First-principles data

crystal	space group	system	functional	calculated Eg (direct) [eV]	measured
rhombohedral PtCdLa2O6	R-3, no. 148	+2.4% uniaxial strain along [1-100]	evGW@r²SCAN	4.043	-
rhombohedral Bi2PbS4	R-3m, no. 166	-3% biaxial strain in the (0001) plane, other dimensions held	HSE06	1.220	-
monoclinic ordered GeTe0.5S1.5	C2, no. 5	+0.5% uniaxial strain along [010]	r2SCAN	2.038	-
SrAg2GeS4	Pmn21	-	HSE06	2.708	-
trigonal MgBAsO5	P3_121, no. 152	-	HSE12s	5.078	-
rhombohedral ordered Zr0.75Ti0.25S2	R-3m, no. 166	-	r²SCAN0	2.253	-
monoclinic copper germanium selenide	Cc, no. 9	+1% uniaxial strain along [100]	HSE06	0.400	unstrained Cu2GeSe3 (Cc): band gap = 0.81 eV (300 K, optical absorption edge)
cubic Ti2Al2O7	Fd-3m, no. 227	-	HSE12s	2.418	-
HfSe2	Pca21	-	HSE06	1.870	HfSe2 (1T, P-3m1): smallest direct gap = 2.02 eV (reflectivity)
rhombohedral Al5In2As6Sb	R3m, no. 160	+1.5% uniaxial strain along [1-100]	HSE06	0.301	-
monoclinic Li4SiGeS6	Cm, no. 8	-	HSE06	2.416	-
Be2GeSiAs4	I-4	-	r²SCANh	1.849	-